Simulation summary

[r²SCAN with HSE06 band edges] PtSi on InP(001) (remark: this method failed a lab check: a barrier's change between two contacts on one III–V crystal; this method failed a lab check: a barrier's change between two nitrides or other such compounds on Si or Ge): electron barrier = 0.441 eV, hole barrier = 0.895 eV
[r²SCAN+rVV10] cubic TaN(100)/orthorhombic YF3(010), lattice match 2: shortest distance across = 2.16 Å, interface dipole = -0.0147 eV
[r²SCAN+rVV10] α-Al(100)/cubic GaSb(100), lattice match 2: shortest distance across = 2.72 Å, interface dipole = -0.711 eV
[r²SCAN+rVV10] monoclinic TaTe2(20-1)/trigonal SnS2(0001): shortest distance across = 3.72 Å, interface dipole = -0.322 eV
[HSE06 + SOC] InAs0.875Sb0.125/In0.0625Al0.9375As0.5625Sb0.4375 interface on a (001) GaSb substrate: electron barrier from the first layer into the second = 1.06 eV, hole barrier from the first layer into the second = 0.0900 eV, computed first layer's gap = 0.135 eV, computed second layer's gap = 1.28 eV
[r2SCAN meta-GGA] WC-type NNb (P-6m2): bulk modulus = 332 GPa; vs measured: NNb (hexagonal epsilon-NNb, P63/mmc): bulk modulus 373.3 GPa (ceramic, 300 K, ultrasonic interferometry)
[r²SCAN+rVV10] tetragonal FePt(101)/TiO2(101) [P42/mnm]: shortest distance across = 1.89 Å, interface dipole = 0.101 eV
[r²SCAN+rVV10] cubic LiCl(100)/orthorhombic GeAsSe(001): work of separation = 0.294 J/m², shortest distance across = 2.96 Å, interface dipole = 0.0910 eV